First-principles data

MgAu2SiS4 (I-42m); PET-OMat-S (machine-learned potential); lowest q = 0 optical phonon frequency ν_opt (minus sign if imaginary): -41.75 cm^-1
AlSe (aluminium monoselenide), atomically thin sheet; PBEsol; lowest q = 0 optical phonon frequency ν_opt (minus sign if imaginary): 57.34 cm^-1
Pd3Ag2Cu2 (C2/m); PBEsol; Debye characteristic temperature from elastic data: 291.1 K
monoclinic TiPtO4 (P2/m); LDA (remark: doubtful: it includes the strain energy of another functional's geometry); ΔEf: -2.12 eV/atom
rhombohedral S (R-3), +2.25% biaxial strain in the (0001) plane; HSE06+D3; calculated energy band gap: 3.35 eV; vs experimental value: unstrained S (Fddd): band gap = 2.65 eV (298 K)
trigonal Nb2ReS4Se2 (P3m1); rVV10 (remark: doubtful); net magnetic moment μ: 0.09 μB per atom
Ti2Sb2TeSe (Imm2), at 1.5 GPa; r2SCAN; density of states within about 0.2 eV of the Fermi energy: 0.191 states/eV per atom
Cu2GaMnSe4 (I-42m); MACE-MPA-0 (machine-learned potential); volume: 22.7 A^3/atom
triclinic C12H16NiO2S8 (P-1), at 2 GPa; OFR2 (remark: doubtful); hole effective mass mh* harmonically averaged over directions: 1.519 mₑ
rhombohedral NiAlAsSe (R3m); r2SCAN; lowest q = 0 optical phonon frequency ν_opt (minus sign if imaginary): 61.86 cm^-1
cubic Cu3AsS4 (P-43m), -2.4% biaxial strain in the (001) plane, other dimensions held; PBEsol; calculated energy band gap: 0.00 eV; vs experimental value: unstrained Cu3AsS4 (phase not stated): band gap = 1.24 eV (298 K)
Cu2ZnGeSe4 (Pmn21), +1.6% biaxial strain in the (100) plane; vdW-DF2; volume: 25.5 A^3/atom; vs experimental value: unstrained Cu2ZnGeSe4 (I-42m): volume = 21.73 Å³/atom (diffraction)
orthorhombic BiCN2F (Cmcm); PBEsol; Debye characteristic temperature from elastic data: 343.2 K
monoclinic Cu2InAlO4 (P2/m), at 3 GPa; mBJ (remark: doubtful); hole effective mass mh* harmonically averaged over directions: 1.341 mₑ
LiCd2GaTe4 (I-42m); PBEsol (remark: without LO-TO splitting); maximum zone-center phonon frequency (no LO-TO splitting): 310 cm^-1
monoclinic PbCd2ZnSe4 (Cm), +1.6% biaxial strain in the (010) plane; HSE06; calculated energy band gap: 0.94 eV
tetragonal ZnHgSi2P4 (I-4); PET-OMat-S (machine-learned potential); volume: 20.5 A^3/atom
orthorhombic CBrN (Pmmn), at 1.5 GPa; rVV10 (remark: doubtful); hole effective mass mh* harmonically averaged over directions: 1.372 mₑ
tetragonal BaPb3S4 (P4/mmm); PBEsol (remark: doubtful: the cell is unstable against strain in DFT); bulk elastic modulus: 55 GPa
LaAu4In2 (I4/mmm); HSE12s; density of states within about 0.2 eV of the Fermi energy: 0.287 states/eV per atom
orthorhombic Ag2HgSiS2Te2 (Aem2); r2SCAN; volume: 27.7 A^3/atom
orthorhombic VAu2 (Cmcm), -1% biaxial strain in the (001) plane; PBEsol; net magnetic moment μ: 0.00 μB per atom
orthorhombic WCo5 (Cmmm); r2SCAN; density of states within about 0.2 eV of the Fermi energy: 0.867 states/eV per atom; spin polarization P close to the Fermi level: -41.73 %; polycrystalline shear modulus in the Voigt-Reuss-Hill approximation: 113.2 GPa; Hill Young's modulus EH: 292.5 GPa; maximum atom-resolved spin moment: 1.689 μ_B; Voigt-Reuss-Hill Poisson ratio ν_VRH: 0.292
ZnO (P3m1), +1.2% biaxial strain in the (0001) plane; r2SCAN+D3(BJ); calculated energy band gap: 1.18 eV; vs experimental value: unstrained ZnO (wurtzite, P63mc): band gap = 3.2 eV
orthorhombic PbMgLa2O5 (Immm); rSCAN; volume: 15.0 A^3/atom
rhombohedral GeBi2Se2Te2 (R-3m); r2SCAN; crystal density: 7.459 g/cm³; mean nearest-neighbour (NN) spacing: 2.905 angstrom; length of lattice vector a: 4.192 angstrom; cell length c: 39.66 angstrom; mean bond length between the Bi site and its 6 nearest neighbours: 3.206 angstrom
tetragonal Zn2ScPN4 (I-4); MACE-MPA-0 (machine-learned potential); bulk elastic modulus: 151 GPa
orthorhombic LuNiIn2 (Cmcm), +1.2% biaxial strain in the (001) plane; r2SCAN; length of lattice vector a: 4.292 angstrom; b: 10.38 angstrom; cell length c: 7.229 angstrom; crystal density: 9.558 g/cm³; mean nearest-neighbour (NN) spacing: 2.697 angstrom; shortest bond length from In to its first coordination sphere: 2.633 angstrom
rhombohedral SmOBr (samarium oxide bromide) (R-3m); SevenNet-l3i5 (machine-learned potential); bulk elastic modulus: 22 GPa
orthorhombic TiHf2VO8 (C222), +2% biaxial strain in the (100) plane, other dimensions held; WC; density of states within about 0.4 eV of the Fermi energy: 0.281 states/eV per atom; spin polarization P close to the Fermi level: 95.78 %; maximum atom-resolved spin moment: 0.945 μ_B
tetragonal La2MnIr3As4 (P-4m2); SOGGA (remark: doubtful: it includes the strain energy of another functional's geometry); ΔEf: -0.77 eV/atom
orthorhombic ZnHF (Pmn21); PBEsol; effective mass of electrons: 0.31 mₑ